Calculated properties

When Sr3Sc2O6 (I4/mmm) is calculated with PBEsol, the hole mass (harmonic mean over directions) is 1.253 m_e, the shear modulus (Hill average) is 52.37 GPa, the Young's modulus (Hill average) is 135.9 GPa, the elastic constant C11 is 171.9 GPa and the elastic constant C12 is 110.7 GPa. When hexagonal TiPdP (No. 189) is calculated with PET-OMat-S (machine-learned potential), the formation energy is -0.92 eV per atom. We ran N12 on Hg2SnPbP4 (I-4) (remark: without LO-TO splitting) and found that its highest zone-center phonon frequency is 333 cm⁻¹. In the lab, unstrained InP (cubic (-43m), F-43m) shows a band gap of 1.35 eV. When zinc-blende InP (F-43m) (+3.6% shear strain between [110] and [001]) is calculated with PBE0-1/3, the calculated smallest direct gap is 2.388 eV. We ran HISS on thortveitite-type yttrium disilicate (-1% (001) biaxial strain) and found that its calculated smallest direct gap is 7.600 eV. In experiments on ZnGeAs2 (I-42d), the volume is 22.40 Å³/atom (diffraction). We ran r2SCAN on orthorhombic zinc germanium arsenide (ZnGeAs2) (No. 33) and found that its volume is 22.5 Å³ per atom. When tetragonal Co3RhSi8 (No. 89) is calculated with r2SCAN, the formation energy is -0.24 eV per atom. When orthorhombic SnPbGeSi (No. 24) is calculated with MS1 (remark: doubtful: it includes the strain energy of another functional's geometry), the energy of mixing from Sn2GeSi and Pb2GeSi in the I212121 structure is -7.389 meV/atom. We ran HSE06 on Sc3InAlN5 (R3m) and found that its calculated band gap is 1.99 eV. We ran LDA on rhombohedral Pb3CdSTe3 (No. 160) and found that its shear modulus (Hill average) is 23.64 GPa, its Young's modulus (Hill average) is 62.09 GPa, its elastic constant C11 is 88.19 GPa, its elastic constant C12 is 38.46 GPa and its elastic constant C13 is 42.82 GPa. When tetragonal MgZnGeS4 (No. 82) (uniaxially strained by -1.2% along [110]) is calculated with HSE06, the calculated band gap is 3.51 eV. When LaIr3Cu2 (P6/mmm) is calculated with r2SCAN, the density of states within about 0.2 eV of the Fermi level is 0.736 states/eV per atom, the Drude plasma energy (mean over directions) is 3.502 eV, the Drude plasma energy (in the basal plane) is 3.485 eV, the Drude plasma energy (along c) is 3.538 eV, the resistivity times mean free path, ρλ (mean over directions) is 15.15 10⁻¹⁶ Ω m² and the resistivity times mean free path, ρλ (in the basal plane) is 16.69 10⁻¹⁶ Ω m². When tetragonal CaYS2 (No. 123) is calculated with PET-MAD-S 1.6 (machine-learned potential), the lowest optical phonon at the zone centre (negative if imaginary) is 100.9 cm⁻¹. We ran TM on SnZnS2 (C2) and found that its hole mass (harmonic mean over directions) is 0.501 m_e. When trigonal ordered Mg0.25Hg0.125Zn0.625Se (No. 156) is calculated with SG4, the calculated smallest direct gap is 0.551 eV. When orthorhombic ordered In0.25Al0.75P0.5Sb0.5 (No. 35) is calculated with PBEsol, the longitudinal speed of sound in a polycrystal is 5.121 km/s, the transverse speed of sound in a polycrystal is 2.817 km/s and the elastic Debye temperature is 316.9 K. We ran RPA@r²SCAN on cubic Ir3In (No. 221) and found that its formation energy is 0.05 eV per atom. When tetragonal NbRh3Al2 (No. 123) is calculated with SevenNet-0 (machine-learned potential), the formation energy is -0.90 eV per atom. We ran LDA on monoclinic NiFBr (No. 11) and found that its calculated band gap is 0.41 eV. When rhombohedral CdAlPSe (No. 160) (constrained to the CdAlAsSe lattice) is calculated with PBEsol (remark: doubtful), the mean electronic relative permittivity is 8.256 and the long-wavelength refractive index (mean over directions) is 2.873. We ran MACE-MPA-0 (machine-learned potential) on Pt2PdCu3 (P4/mmm) (remark: without LO-TO splitting) and found that its highest zone-center phonon frequency is 207 cm⁻¹. We ran HSE06 on rhombohedral Rh2Cu3 (No. 166) ((0001) plane strained biaxially by +1.5%, remaining dimensions unchanged) and found that its density of states within about 0.2 eV of the Fermi level is 0.585 states/eV per atom, its energy relative to the unstrained cell is 7.348 meV/atom and its mean in-plane stress, positive in tension is 5.859 GPa. When 1T-niobium diselenide (No. 164) (pressure: 2 GPa) is calculated with BEEF-vdW (remark: without LO-TO splitting), the highest zone-center phonon frequency is 303 cm⁻¹. We ran rSCAN on Ta4VCN4 (P3m1) (remark: doubtful: it includes the strain energy of another functional's geometry) and found that its formation energy is -1.12 eV per atom.